Calculated properties

According to HISS+SOC, Ag4TiTe4 in I-42m (biaxial ε∥ = -4.5%, (110) plane) has a calculated lowest direct bandgap of 1.959 eV, a strain energy per atom of 26.82 meV/atom and an average in-plane stress (σxx + σyy)/2 (tensile > 0) of -3.430 GPa. According to DD-PBE0, Mg2HfO4 in Fd-3m (at 12 gigapascals) has a calculated lowest direct bandgap of 7.750 eV. At the DSH level, hexagonal LiO in P63/mmc shows a calculated lowest direct bandgap of 7.140 eV. Measurements on LiO (P63/mmc) find an optical gap of 3.0 eV (powder, 295 K, UV/Vis diffuse reflectance). At the DFT-r2SCAN level, Cs2Sr2PBi in P4mm (biaxial ε∥ = +1.5%, (100) plane) shows a calculated lowest direct bandgap of 1.280 eV. According to DFT-HSE06, ZnCd2C3N6 in C2/m (biaxially strained by +2% in the (010) plane, cell otherwise fixed) has a calculated lowest direct bandgap of 3.596 eV. According to DFT-HSE06, K2TeBr4I2 in I4/m (biaxially strained by +3% in the (001) plane, cell otherwise fixed) has a calculated lowest direct bandgap of 2.791 eV. At the DFT-HSE06 level, RbAg2RhF6 in R-3 shows a calculated lowest direct bandgap of 3.813 eV. According to r²SCAN+D3(BJ), LiSr2CuAs2 in P-6m2 has a calculated lowest direct bandgap of 0.858 eV. According to DD-r²SCANH, ilmenite-type ZnGeO3 in R-3 has a calculated lowest direct bandgap of 5.845 eV. According to DFT-HSE06, KMgAgTe2 in I-4m2 has a calculated lowest direct bandgap of 2.321 eV. At the DFT-HSE06 level, Ge6Se2Te3S in C2 shows a calculated lowest direct bandgap of 0.414 eV. According to DFT-HSE06, In3GaTeS3 in Pm (biaxial ε∥ = +1%, (001) plane) has a calculated lowest direct bandgap of 2.094 eV. According to DFT-HSE06, La2O3 in P-3m1 (at 8 gigapascals) has a calculated lowest direct bandgap of 5.433 eV. Experiment gives La2O3 (C-form, Ia-3) an optical gap of 5.6 eV (film, onset of strong absorption, UV absorption edge). At the WC level, BaSiN2 in I-42d shows a calculated lowest direct bandgap of 2.352 eV. Experiment gives BaSiN2 (Cmce) a band gap of 4.1 eV (powder, diffuse reflectance). According to evGW0@r²SCAN, H2InCl5 in P1 (in the H2GaCl5 lattice) has a calculated lowest direct bandgap of 6.809 eV. According to DFT-HSE06, MgV2O6 in C2/m (biaxial ε∥ = -0.8%, (001) plane) (remark: doubtful: this method may have relaxed the cell to another structure than the given one) has a calculated lowest direct bandgap of 4.384 eV. At the DFT-r2SCAN level, Au2CdSiTe4 in I-42m (in the Au2ZnSiTe4 lattice) (remark: doubtful: the gap is so narrow that the bands may be crossed or inverted) shows a calculated lowest direct bandgap of 0.044 eV. At the TPSSh level, Sr2GaTaO6 in C2/m shows a calculated lowest direct bandgap of 5.121 eV. At the DD-PBE0 level, ScSBr in C2/m shows a calculated lowest direct bandgap of 4.477 eV. At the DSH level, MgZnO2 in P-4m2 (at 3 gigapascals) shows a calculated lowest direct bandgap of 5.197 eV. Experimentally, MgZnO2 (alloy, P63mc) has a band gap of 4.5 eV (film). At the ωB97X level, ScAl3N4 in Amm2 (at 5 gigapascals) shows a calculated lowest direct bandgap of 9.464 eV. At the DFT-HSE06 level, YPb2BiO6 in C2/m shows a calculated lowest direct bandgap of 2.826 eV. According to WC, Sc2AlN3 in P-3m1 (biaxial ε∥ = +1.6%, (0001) plane) has a calculated lowest direct bandgap of 1.774 eV. At the DFT-HSE06 level, TlAsF6 in R-3m shows a calculated lowest direct bandgap of 6.330 eV.